First-principles data

Crystal, Space group, Method, Remark, Result, expt.
NiAs-type MgS, -, r2SCAN+rVV10, -, lattice thermal conductivity along a at 300 K by the Boltzmann equation in r2SCAN 9.78 W/(m K); lattice thermal conductivity along b at 300 K by the Boltzmann equation in r2SCAN 9.78 W/(m K); lattice thermal conductivity along c at 300 K by the Boltzmann equation in r2SCAN 11.34 W/(m K); free path beyond which half of the heat is carried at 300 K by the Boltzmann equation in r2SCAN 14.4 nm; mean lattice thermal conductivity with one isotope of each element at 300 K by the Boltzmann equation in r2SCAN 10.84 W/(m K); share of the heat-carrying phonons' scattering that is by four-phonon collisions at 300 K by the Boltzmann equation in r2SCAN 14.4 %, -
Ti3GeO8, C222, r2SCAN, -, lattice thermal conductivity along a at 300 K by the Boltzmann equation in r2SCAN 12.90 W/(m K); lattice thermal conductivity along b at 300 K by the Boltzmann equation in r2SCAN 8.84 W/(m K); lattice thermal conductivity along c at 300 K by the Boltzmann equation in r2SCAN 12.79 W/(m K); free path beyond which half of the heat is carried at 300 K by the Boltzmann equation in r2SCAN 41.1 nm; mean lattice thermal conductivity with one isotope of each element at 300 K by the Boltzmann equation in r2SCAN 11.58 W/(m K); share of the heat-carrying phonons' scattering that is by four-phonon collisions at 300 K by the Boltzmann equation in r2SCAN 6.0 %, -
TaSbO4, P-1, r2SCAN, -, lattice thermal conductivity along a at 300 K by the Boltzmann equation in r2SCAN 2.00 W/(m K); lattice thermal conductivity along b at 300 K by the Boltzmann equation in r2SCAN 2.19 W/(m K); lattice thermal conductivity along c at 300 K by the Boltzmann equation in r2SCAN 1.86 W/(m K); free path beyond which half of the heat is carried at 300 K by the Boltzmann equation in r2SCAN 19.2 nm; mean lattice thermal conductivity with one isotope of each element at 300 K by the Boltzmann equation in r2SCAN 2.04 W/(m K); share of the heat-carrying phonons' scattering that is by four-phonon collisions at 300 K by the Boltzmann equation in r2SCAN 15.9 %, -
ordered Sc0.25Al0.75N, Cm, r2SCAN, -, lattice thermal conductivity along a at 300 K by the Boltzmann equation in r2SCAN 75.81 W/(m K); lattice thermal conductivity along b at 300 K by the Boltzmann equation in r2SCAN 107.45 W/(m K); lattice thermal conductivity along c at 300 K by the Boltzmann equation in r2SCAN 72.92 W/(m K); free path beyond which half of the heat is carried at 300 K by the Boltzmann equation in r2SCAN 127.4 nm; mean lattice thermal conductivity with one isotope of each element at 300 K by the Boltzmann equation in r2SCAN 84.61 W/(m K); share of the heat-carrying phonons' scattering that is by four-phonon collisions at 300 K by the Boltzmann equation in r2SCAN 2.0 %, -
CaAl2Si2-type BaMg2As2, P-3m1, r2SCAN, -, lattice thermal conductivity along a at 300 K by the Boltzmann equation in r2SCAN 6.67 W/(m K); lattice thermal conductivity along b at 300 K by the Boltzmann equation in r2SCAN 6.67 W/(m K); lattice thermal conductivity along c at 300 K by the Boltzmann equation in r2SCAN 5.11 W/(m K); free path beyond which half of the heat is carried at 300 K by the Boltzmann equation in r2SCAN 38.9 nm; mean lattice thermal conductivity with one isotope of each element at 300 K by the Boltzmann equation in r2SCAN 6.22 W/(m K); share of the heat-carrying phonons' scattering that is by four-phonon collisions at 300 K by the Boltzmann equation in r2SCAN 7.5 %, -
Ga4TiO8, C2/m, r2SCAN, -, lattice thermal conductivity along a at 300 K by the Boltzmann equation in r2SCAN 5.44 W/(m K); lattice thermal conductivity along b at 300 K by the Boltzmann equation in r2SCAN 16.97 W/(m K); lattice thermal conductivity along c at 300 K by the Boltzmann equation in r2SCAN 7.49 W/(m K); free path beyond which half of the heat is carried at 300 K by the Boltzmann equation in r2SCAN 34.1 nm; mean lattice thermal conductivity with one isotope of each element at 300 K by the Boltzmann equation in r2SCAN 10.19 W/(m K); share of the heat-carrying phonons' scattering that is by four-phonon collisions at 300 K by the Boltzmann equation in r2SCAN 11.1 %, -
Ag2ZnSiTe4, I-4, r2SCAN, -, lattice thermal conductivity along a at 300 K by the Boltzmann equation in r2SCAN 1.28 W/(m K); lattice thermal conductivity along b at 300 K by the Boltzmann equation in r2SCAN 1.28 W/(m K); lattice thermal conductivity along c at 300 K by the Boltzmann equation in r2SCAN 1.20 W/(m K); free path beyond which half of the heat is carried at 300 K by the Boltzmann equation in r2SCAN 60.2 nm; mean lattice thermal conductivity with one isotope of each element at 300 K by the Boltzmann equation in r2SCAN 1.27 W/(m K); share of the heat-carrying phonons' scattering that is by four-phonon collisions at 300 K by the Boltzmann equation in r2SCAN 23.5 %, -
Ag2BeSiS4, I-4, r2SCAN, -, lattice thermal conductivity along a at 300 K by the Boltzmann equation in r2SCAN 1.52 W/(m K); lattice thermal conductivity along b at 300 K by the Boltzmann equation in r2SCAN 1.52 W/(m K); lattice thermal conductivity along c at 300 K by the Boltzmann equation in r2SCAN 1.20 W/(m K); free path beyond which half of the heat is carried at 300 K by the Boltzmann equation in r2SCAN 8.9 nm; mean lattice thermal conductivity with one isotope of each element at 300 K by the Boltzmann equation in r2SCAN 1.42 W/(m K); share of the heat-carrying phonons' scattering that is by four-phonon collisions at 300 K by the Boltzmann equation in r2SCAN 29.2 %, -
BaPd2S4, P21/m, r2SCAN, -, lattice thermal conductivity along a at 300 K by the Boltzmann equation in r2SCAN 2.66 W/(m K); lattice thermal conductivity along b at 300 K by the Boltzmann equation in r2SCAN 3.69 W/(m K); lattice thermal conductivity along c at 300 K by the Boltzmann equation in r2SCAN 2.18 W/(m K); free path beyond which half of the heat is carried at 300 K by the Boltzmann equation in r2SCAN 29.5 nm; mean lattice thermal conductivity with one isotope of each element at 300 K by the Boltzmann equation in r2SCAN 2.86 W/(m K); share of the heat-carrying phonons' scattering that is by four-phonon collisions at 300 K by the Boltzmann equation in r2SCAN 7.6 %, -
MgAl2GeN4, I-42m, r2SCAN, -, lattice thermal conductivity along a at 300 K by the Boltzmann equation in r2SCAN 93.58 W/(m K); lattice thermal conductivity along b at 300 K by the Boltzmann equation in r2SCAN 93.58 W/(m K); lattice thermal conductivity along c at 300 K by the Boltzmann equation in r2SCAN 90.02 W/(m K); free path beyond which half of the heat is carried at 300 K by the Boltzmann equation in r2SCAN 192.6 nm; mean lattice thermal conductivity with one isotope of each element at 300 K by the Boltzmann equation in r2SCAN 104.74 W/(m K); share of the heat-carrying phonons' scattering that is by four-phonon collisions at 300 K by the Boltzmann equation in r2SCAN 1.4 %, -
CaMg2Sb2, P-3m1, r2SCAN, -, lattice thermal conductivity along a at 300 K by the Boltzmann equation in r2SCAN 5.58 W/(m K); lattice thermal conductivity along b at 300 K by the Boltzmann equation in r2SCAN 5.58 W/(m K); lattice thermal conductivity along c at 300 K by the Boltzmann equation in r2SCAN 4.87 W/(m K); free path beyond which half of the heat is carried at 300 K by the Boltzmann equation in r2SCAN 46.0 nm; mean lattice thermal conductivity with one isotope of each element at 300 K by the Boltzmann equation in r2SCAN 5.41 W/(m K); share of the heat-carrying phonons' scattering that is by four-phonon collisions at 300 K by the Boltzmann equation in r2SCAN 7.0 %, "thermal conductivity 4.55 W/(m K) (polycrystal, 295 K, laser flash)"
AgNiF6, P-1, r2SCAN, without scattering by spins, lattice thermal conductivity along a at 300 K by the Boltzmann equation in r2SCAN 2.35 W/(m K); lattice thermal conductivity along b at 300 K by the Boltzmann equation in r2SCAN 2.40 W/(m K); lattice thermal conductivity along c at 300 K by the Boltzmann equation in r2SCAN 2.72 W/(m K); mean lattice thermal conductivity with one isotope of each element at 300 K by the Boltzmann equation in r2SCAN 2.41 W/(m K); lattice thermal conductivity in its best direction at 300 K by the Boltzmann equation in r2SCAN 2.72 W/(m K), -
MgGa2SnN4, I-42m, r2SCAN+rVV10, -, lattice thermal conductivity along a at 300 K by the Boltzmann equation in r2SCAN 69.81 W/(m K); lattice thermal conductivity along b at 300 K by the Boltzmann equation in r2SCAN 69.81 W/(m K); lattice thermal conductivity along c at 300 K by the Boltzmann equation in r2SCAN 70.07 W/(m K); free path beyond which half of the heat is carried at 300 K by the Boltzmann equation in r2SCAN 315.1 nm; mean lattice thermal conductivity with one isotope of each element at 300 K by the Boltzmann equation in r2SCAN 77.91 W/(m K); share of the heat-carrying phonons' scattering that is by four-phonon collisions at 300 K by the Boltzmann equation in r2SCAN 2.6 %, -
CuNiF6, R-3, r2SCAN, without scattering by electrons or spins, lattice thermal conductivity along a at 300 K by the Boltzmann equation in r2SCAN 4.85 W/(m K); lattice thermal conductivity along b at 300 K by the Boltzmann equation in r2SCAN 4.68 W/(m K); lattice thermal conductivity along c at 300 K by the Boltzmann equation in r2SCAN 6.16 W/(m K); mean lattice thermal conductivity with one isotope of each element at 300 K by the Boltzmann equation in r2SCAN 5.48 W/(m K); lattice thermal conductivity in its best direction at 300 K by the Boltzmann equation in r2SCAN 6.88 W/(m K), -
BaAl(BO3)F2, P-62c, r2SCAN, -, lattice thermal conductivity along a at 300 K by the Boltzmann equation in r2SCAN 3.16 W/(m K); lattice thermal conductivity along b at 300 K by the Boltzmann equation in r2SCAN 3.16 W/(m K); lattice thermal conductivity along c at 300 K by the Boltzmann equation in r2SCAN 2.74 W/(m K); free path beyond which half of the heat is carried at 300 K by the Boltzmann equation in r2SCAN 14.9 nm; mean lattice thermal conductivity with one isotope of each element at 300 K by the Boltzmann equation in r2SCAN 3.06 W/(m K); share of the heat-carrying phonons' scattering that is by four-phonon collisions at 300 K by the Boltzmann equation in r2SCAN 14.1 %, -
Bi6SeO12, R-3, r2SCAN, -, lattice thermal conductivity along a at 300 K by the Boltzmann equation in r2SCAN 1.37 W/(m K); lattice thermal conductivity along b at 300 K by the Boltzmann equation in r2SCAN 1.37 W/(m K); lattice thermal conductivity along c at 300 K by the Boltzmann equation in r2SCAN 2.31 W/(m K); free path beyond which half of the heat is carried at 300 K by the Boltzmann equation in r2SCAN 12.7 nm; mean lattice thermal conductivity with one isotope of each element at 300 K by the Boltzmann equation in r2SCAN 1.68 W/(m K); share of the heat-carrying phonons' scattering that is by four-phonon collisions at 300 K by the Boltzmann equation in r2SCAN 12.9 %, -
AgZn2InTe4, I-42m, r2SCAN, -, lattice thermal conductivity along a at 300 K by the Boltzmann equation in r2SCAN 3.87 W/(m K); lattice thermal conductivity along b at 300 K by the Boltzmann equation in r2SCAN 3.87 W/(m K); lattice thermal conductivity along c at 300 K by the Boltzmann equation in r2SCAN 3.63 W/(m K); free path beyond which half of the heat is carried at 300 K by the Boltzmann equation in r2SCAN 108.9 nm; mean lattice thermal conductivity with one isotope of each element at 300 K by the Boltzmann equation in r2SCAN 3.82 W/(m K); share of the heat-carrying phonons' scattering that is by four-phonon collisions at 300 K by the Boltzmann equation in r2SCAN 21.0 %, -
MgZn2P2, P-3m1, r2SCAN, -, lattice thermal conductivity along a at 300 K by the Boltzmann equation in r2SCAN 3.81 W/(m K); lattice thermal conductivity along b at 300 K by the Boltzmann equation in r2SCAN 3.81 W/(m K); lattice thermal conductivity along c at 300 K by the Boltzmann equation in r2SCAN 2.61 W/(m K); free path beyond which half of the heat is carried at 300 K by the Boltzmann equation in r2SCAN 19.5 nm; mean lattice thermal conductivity with one isotope of each element at 300 K by the Boltzmann equation in r2SCAN 3.46 W/(m K); share of the heat-carrying phonons' scattering that is by four-phonon collisions at 300 K by the Boltzmann equation in r2SCAN 10.0 %, -
ordered CdTe0.8S0.2, R3m, r2SCAN+rVV10, -, lattice thermal conductivity along a at 300 K by the Boltzmann equation in r2SCAN 3.17 W/(m K); lattice thermal conductivity along b at 300 K by the Boltzmann equation in r2SCAN 3.17 W/(m K); lattice thermal conductivity along c at 300 K by the Boltzmann equation in r2SCAN 2.80 W/(m K); free path beyond which half of the heat is carried at 300 K by the Boltzmann equation in r2SCAN 100.2 nm; mean lattice thermal conductivity with one isotope of each element at 300 K by the Boltzmann equation in r2SCAN 3.07 W/(m K); share of the heat-carrying phonons' scattering that is by four-phonon collisions at 300 K by the Boltzmann equation in r2SCAN 35.0 %, -
Cd4GeSe6, Cc, r2SCAN, -, lattice thermal conductivity along a at 300 K by the Boltzmann equation in r2SCAN 1.02 W/(m K); lattice thermal conductivity along b at 300 K by the Boltzmann equation in r2SCAN 0.86 W/(m K); lattice thermal conductivity along c at 300 K by the Boltzmann equation in r2SCAN 1.02 W/(m K); free path beyond which half of the heat is carried at 300 K by the Boltzmann equation in r2SCAN 69.2 nm; mean lattice thermal conductivity with one isotope of each element at 300 K by the Boltzmann equation in r2SCAN 0.97 W/(m K); share of the heat-carrying phonons' scattering that is by four-phonon collisions at 300 K by the Boltzmann equation in r2SCAN 20.9 %, -
AgCuAl2O4, P-6m2, r2SCAN, -, lattice thermal conductivity along a at 300 K by the Boltzmann equation in r2SCAN 45.30 W/(m K); lattice thermal conductivity along b at 300 K by the Boltzmann equation in r2SCAN 45.30 W/(m K); lattice thermal conductivity along c at 300 K by the Boltzmann equation in r2SCAN 33.94 W/(m K); free path beyond which half of the heat is carried at 300 K by the Boltzmann equation in r2SCAN 45.3 nm; mean lattice thermal conductivity with one isotope of each element at 300 K by the Boltzmann equation in r2SCAN 42.29 W/(m K); share of the heat-carrying phonons' scattering that is by four-phonon collisions at 300 K by the Boltzmann equation in r2SCAN 8.2 %, -
Ga6MoO12, R-3, r2SCAN, -, lattice thermal conductivity along a at 300 K by the Boltzmann equation in r2SCAN 2.96 W/(m K); lattice thermal conductivity along b at 300 K by the Boltzmann equation in r2SCAN 2.96 W/(m K); lattice thermal conductivity along c at 300 K by the Boltzmann equation in r2SCAN 2.98 W/(m K); free path beyond which half of the heat is carried at 300 K by the Boltzmann equation in r2SCAN 11.9 nm; mean lattice thermal conductivity with one isotope of each element at 300 K by the Boltzmann equation in r2SCAN 2.97 W/(m K); share of the heat-carrying phonons' scattering that is by four-phonon collisions at 300 K by the Boltzmann equation in r2SCAN 8.9 %, -
NdPdI, P-3m1, r2SCAN+rVV10, -, lattice thermal conductivity along a at 300 K by the Boltzmann equation in r2SCAN 1.68 W/(m K); lattice thermal conductivity along b at 300 K by the Boltzmann equation in r2SCAN 1.68 W/(m K); lattice thermal conductivity along c at 300 K by the Boltzmann equation in r2SCAN 0.54 W/(m K); free path beyond which half of the heat is carried at 300 K by the Boltzmann equation in r2SCAN 12.7 nm; mean lattice thermal conductivity with one isotope of each element at 300 K by the Boltzmann equation in r2SCAN 1.30 W/(m K); share of the heat-carrying phonons' scattering that is by four-phonon collisions at 300 K by the Boltzmann equation in r2SCAN 10.0 %, -
Ag2BeSiTe4, I-4, r2SCAN+rVV10, -, lattice thermal conductivity along a at 300 K by the Boltzmann equation in r2SCAN 1.57 W/(m K); lattice thermal conductivity along b at 300 K by the Boltzmann equation in r2SCAN 1.57 W/(m K); lattice thermal conductivity along c at 300 K by the Boltzmann equation in r2SCAN 1.31 W/(m K); free path beyond which half of the heat is carried at 300 K by the Boltzmann equation in r2SCAN 38.2 nm; mean lattice thermal conductivity with one isotope of each element at 300 K by the Boltzmann equation in r2SCAN 1.50 W/(m K); share of the heat-carrying phonons' scattering that is by four-phonon collisions at 300 K by the Boltzmann equation in r2SCAN 23.1 %, -
Mo2O3, R-3c, r2SCAN+rVV10, without scattering by electrons, lattice thermal conductivity along a at 300 K by the Boltzmann equation in r2SCAN 36.64 W/(m K); lattice thermal conductivity along b at 300 K by the Boltzmann equation in r2SCAN 36.64 W/(m K); lattice thermal conductivity along c at 300 K by the Boltzmann equation in r2SCAN 52.01 W/(m K); mean lattice thermal conductivity with one isotope of each element at 300 K by the Boltzmann equation in r2SCAN 46.88 W/(m K); lattice thermal conductivity in its best direction at 300 K by the Boltzmann equation in r2SCAN 52.01 W/(m K), -
HfSnS3, Pnma, r2SCAN+rVV10, -, lattice thermal conductivity along a at 300 K by the Boltzmann equation in r2SCAN 0.99 W/(m K); lattice thermal conductivity along b at 300 K by the Boltzmann equation in r2SCAN 4.55 W/(m K); lattice thermal conductivity along c at 300 K by the Boltzmann equation in r2SCAN 0.73 W/(m K); free path beyond which half of the heat is carried at 300 K by the Boltzmann equation in r2SCAN 23.1 nm; mean lattice thermal conductivity with one isotope of each element at 300 K by the Boltzmann equation in r2SCAN 2.12 W/(m K); share of the heat-carrying phonons' scattering that is by four-phonon collisions at 300 K by the Boltzmann equation in r2SCAN 15.0 %, -
In2SnTe, I-42d, r2SCAN+rVV10, -, lattice thermal conductivity along a at 300 K by the Boltzmann equation in r2SCAN 4.13 W/(m K); lattice thermal conductivity along b at 300 K by the Boltzmann equation in r2SCAN 4.13 W/(m K); lattice thermal conductivity along c at 300 K by the Boltzmann equation in r2SCAN 3.67 W/(m K); free path beyond which half of the heat is carried at 300 K by the Boltzmann equation in r2SCAN 97.6 nm; mean lattice thermal conductivity with one isotope of each element at 300 K by the Boltzmann equation in r2SCAN 4.00 W/(m K); share of the heat-carrying phonons' scattering that is by four-phonon collisions at 300 K by the Boltzmann equation in r2SCAN 22.0 %, -
chalcopyrite ZnSiP2, -, r2SCAN, -, lattice thermal conductivity along a at 300 K by the Boltzmann equation in r2SCAN 27.62 W/(m K); lattice thermal conductivity along b at 300 K by the Boltzmann equation in r2SCAN 27.62 W/(m K); lattice thermal conductivity along c at 300 K by the Boltzmann equation in r2SCAN 27.85 W/(m K); free path beyond which half of the heat is carried at 300 K by the Boltzmann equation in r2SCAN 515.4 nm; mean lattice thermal conductivity with one isotope of each element at 300 K by the Boltzmann equation in r2SCAN 28.67 W/(m K); share of the heat-carrying phonons' scattering that is by four-phonon collisions at 300 K by the Boltzmann equation in r2SCAN 6.0 %, -
La2SiP, Cmcm, r2SCAN, "without scattering by electrons; metallic, and in good metals electrons carry most of the heat; the lattice part leaves out scattering by electrons, so may be too high", lattice thermal conductivity along a at 300 K by the Boltzmann equation in r2SCAN 12.35 W/(m K); lattice thermal conductivity along b at 300 K by the Boltzmann equation in r2SCAN 4.01 W/(m K); lattice thermal conductivity along c at 300 K by the Boltzmann equation in r2SCAN 11.38 W/(m K); mean lattice thermal conductivity with one isotope of each element at 300 K by the Boltzmann equation in r2SCAN 9.26 W/(m K); lattice thermal conductivity in its best direction at 300 K by the Boltzmann equation in r2SCAN 12.35 W/(m K), -
K2Pt3SnSe6, P-3m1, r2SCAN, -, lattice thermal conductivity along a at 300 K by the Boltzmann equation in r2SCAN 2.34 W/(m K); lattice thermal conductivity along b at 300 K by the Boltzmann equation in r2SCAN 2.34 W/(m K); lattice thermal conductivity along c at 300 K by the Boltzmann equation in r2SCAN 0.43 W/(m K); free path beyond which half of the heat is carried at 300 K by the Boltzmann equation in r2SCAN 31.2 nm; mean lattice thermal conductivity with one isotope of each element at 300 K by the Boltzmann equation in r2SCAN 1.73 W/(m K); share of the heat-carrying phonons' scattering that is by four-phonon collisions at 300 K by the Boltzmann equation in r2SCAN 8.4 %, -
defect chalcopyrite CdAl2Se4, -, r2SCAN+rVV10, -, lattice thermal conductivity along a at 300 K by the Boltzmann equation in r2SCAN 4.71 W/(m K); lattice thermal conductivity along b at 300 K by the Boltzmann equation in r2SCAN 4.71 W/(m K); lattice thermal conductivity along c at 300 K by the Boltzmann equation in r2SCAN 4.85 W/(m K); free path beyond which half of the heat is carried at 300 K by the Boltzmann equation in r2SCAN 92.7 nm; mean lattice thermal conductivity with one isotope of each element at 300 K by the Boltzmann equation in r2SCAN 4.85 W/(m K); share of the heat-carrying phonons' scattering that is by four-phonon collisions at 300 K by the Boltzmann equation in r2SCAN 8.6 %, -
ZrSe2, P-3m1, r2SCAN+rVV10, -, lattice thermal conductivity along a at 300 K by the Boltzmann equation in r2SCAN 10.99 W/(m K); lattice thermal conductivity along b at 300 K by the Boltzmann equation in r2SCAN 10.99 W/(m K); lattice thermal conductivity along c at 300 K by the Boltzmann equation in r2SCAN 2.21 W/(m K); free path beyond which half of the heat is carried at 300 K by the Boltzmann equation in r2SCAN 52.7 nm; mean lattice thermal conductivity with one isotope of each element at 300 K by the Boltzmann equation in r2SCAN 8.20 W/(m K); share of the heat-carrying phonons' scattering that is by four-phonon collisions at 300 K by the Boltzmann equation in r2SCAN 6.6 %, -